MACE-MPA-0 (machine-learned potential) predicts that spinel MnCr2S4 [Fd-3m] (remark: not the ground state) has a cell volume per atom of 19.3 A^3/atom. Experimentally, it has a volume of 18.45 Å³/atom (diffraction).
PBEsol predicts that ScBi$_{2}$FeO$_{6}$ [R3, no. 146] (remark: not the ground state) has a minimum optical phonon frequency ω$_{min}$ at the Γ point (imaginary modes negative) of 83.49 cm-1.
PBEsol predicts that ordered Zr$_{0.5}$Ti$_{0.5}$Ge [Pmmn, no. 59] (under 9 GPa pressure) has a density of states within about 0.2 eV of the Fermi energy of 0.368 states/eV per atom.
PBE gives Mg5Se2Te3 [C2/m] a cell volume per atom of 24.4 A^3/atom.
WC predicts that AuGa2 [P4/mmm] has a density of states within about 0.2 eV of the Fermi energy of 0.343 states/eV per atom.
LDA predicts that ordered AlP$_{0.5}$As$_{0.5}$ [P-4m2, no. 115] has a C33 of 122.7 GPa, a C44 of 59.35 GPa, a Voigt-Reuss-Hill Poisson ratio ν$_{VRH}$ of 0.262, a Vickers hardness (empirical model) of 6.949 GPa, a longitudinal wave speed c$_{L}$ in a polycrystal of 6.740 km s⁻¹ and a shear sound speed (polycrystalline) of 3.828 km s⁻¹.
PBE predicts that Sc2YLuO6 [Pm] has a formation energy per atom of -3.55 eV/atom.
PW91 predicts that CrTiN2 [P4/mmm] has a density of states within about 0.2 eV of the Fermi energy of 0.338 states/eV per atom, an average electron speed at the Fermi level of 5.415 10⁵ m/s, a spin polarization ratio near the Fermi energy of -13.68 % and a largest on-site spin moment of 2.220 Bohr magnetons.
PBEsol predicts that MnCo$_{2}$Al [I4/mmm, no. 139] (remark: doubtful) has a formation energy per atom of -0.29 eV/atom. In the lab, MnCo2Al (alloy, Pm-3m) shows a formation enthalpy of -110.4 kJ/mol (298 K, high-temperature direct synthesis calorimetry).
GFN1-xTB (tight binding) predicts that ordered W$_{0.5}$Mo$_{0.5}$S$_{1.75}$Se$_{0.25}$ [Pm, no. 6] (remark: without LO-TO splitting) has a maximum zone-center phonon frequency (no LO-TO splitting) of 430 cm-1.
PBE gives NaInO$_{2}$ (sodium indate) [C2/m, no. 12] (keeping the NaFeO$_{2}$ lattice) a directional harmonic mean hole mass ⟨1/m$_{h}$*⟩⁻¹ of 1.091 m₀.
PBE gives BaMn$_{9}$Ge$_{4}$ [I4/mcm, no. 140] a cell volume per atom of 14.3 A^3/atom.
PET-MAD-S 1.6 (machine-learned potential) gives CSi$_{5}$ [P3m1, no. 156] a C44 of 60.76 GPa, a Voigt-Reuss-Hill Poisson ratio ν$_{VRH}$ of 0.251, a Vickers hardness (empirical model) of 9.522 GPa, a longitudinal wave speed c$_{L}$ in a polycrystal of 8.653 km s⁻¹, a shear sound speed (polycrystalline) of 4.990 km s⁻¹ and an elastic-constant Debye temperature T$_{D}$ of 645.9 K.
LDA gives ordered Zn$_{0.5}$Hg$_{0.5}$S [R-3m, no. 166] a mass density of 7.830 g/cc, a mean NN distance of 2.549 Å, a unit-cell parameter a of 3.655 Å, a lattice parameter c of 18.15 Å and an average distance from the Zn site to its 6 nearest neighbors of 2.497 Å.
PBEsol predicts that BaPbTi$_{2}$O$_{6}$ [Amm2, no. 38] has a formation energy per atom of -2.84 eV/atom.
rVV10 gives WMoTe4 [P-6m2] (remark: doubtful) a directional harmonic mean hole mass ⟨1/m$_{h}$*⟩⁻¹ of 1.373 m₀.
PBEsol predicts that GaScO$_{3}$ [R32, no. 155] (remark: without LO-TO splitting) has a maximum zone-center phonon frequency (no LO-TO splitting) of 645 cm-1.
PBE gives C15 ZrZn$_{2}$ a density of states within about 0.2 eV of the Fermi energy of 1.270 states/eV per atom.
r2SCAN gives NiSc [Pm-3m, no. 221] (-3% biaxial strain parallel to (001)) a minimum optical phonon frequency ω$_{min}$ at the Γ point (imaginary modes negative) of 212.0 cm-1.
PBEsol gives V$_{2}$O$_{5}$ (vanadia) [Pbam, no. 55] (under 10 GPa pressure) (remark: doubtful) an electron band mass of 0.84 m₀.
RPBE gives KTlBr$_{2}$ [P-3m1, no. 164] a C33 of 25.31 GPa, a C44 of 6.39 GPa, a Voigt-Reuss-Hill Poisson ratio ν$_{VRH}$ of 0.310, a longitudinal wave speed c$_{L}$ in a polycrystal of 2.264 km s⁻¹, a shear sound speed (polycrystalline) of 1.189 km s⁻¹ and an elastic-constant Debye temperature T$_{D}$ of 114.2 K.
PBEsol gives Mo$_{3}$Re$_{7}$ [P3m1, no. 156] a cell volume per atom of 14.9 A^3/atom.
PET-OMAD-S (machine-learned potential) predicts that TaWMo$_{2}$N$_{4}$ [Pmm2, no. 25] has a minimum optical phonon frequency ω$_{min}$ at the Γ point (imaginary modes negative) of 115.7 cm-1.
r2SCAN predicts that K$_{3}$TaO$_{8}$ [I-42m, no. 121] (+1.5% (001) biaxial strain, out-of-plane dimension fixed) has an electron band mass of 1.45 m₀.
non-SCC DFTB (tight binding) gives β-quartz silicon dioxide (+0.5% [1-100] uniaxial strain) a cell volume per atom of 13.0 A^3/atom. Experimentally, unstrained SiO2 (P6222) has a volume of 13.23 Å³/atom (diffraction).
AM05 predicts that cubic perovskite yttrium monoaluminate [Pm-3m, no. 221] has a theoretical E$_{g}$ of 2.81 eV.
PBEsol predicts that B1 barium monoselenide (+3.6% [111] uniaxial strain) has a directional harmonic mean hole mass ⟨1/m$_{h}$*⟩⁻¹ of 0.465 m₀, a strain energy of 6.053 meV per atom and a σ (uniaxial, tension positive) of 1.597 GPa.
PET-OMAD-S (machine-learned potential) predicts that ordered Ge$_{0.75}$Si$_{0.25}$ [P3m1, no. 156] (+2.4% [1-100] uniaxial strain) has a strain energy of 4.488 meV per atom and a σ (uniaxial, tension positive) of 2.685 GPa.
PBEsol predicts that MgCd$_{2}$S$_{3}$ [Imm2, no. 44] (keeping the MgCd$_{2}$Se$_{3}$ lattice) has a mean NN distance of 2.591 Å and an average distance from the S site to its 4 nearest neighbors of 2.614 Å.
PBE predicts that hexagonal cadmium(II) sulfide (remark: doubtful) has an orientationally averaged electronic relative permittivity ε$_{r}$,∞ of 6.101 and an orientationally averaged refractive index in the long-wavelength limit of 2.470. In experiments on CdS (P63mc), the electronic permittivity is 5.2 and the refractive index is 2.506 (greenockite, at 589 nm).
PBE predicts that SnBi$_{2}$S$_{2}$Te$_{2}$ [I-4m2, no. 119] has a formation energy per atom of -0.14 eV/atom.
rSCAN predicts that TiMoSi$_{2}$ [Pmm2, no. 25] (remark: doubtful: it includes the strain energy of another functional's geometry) has a formation energy per atom of -0.37 eV/atom.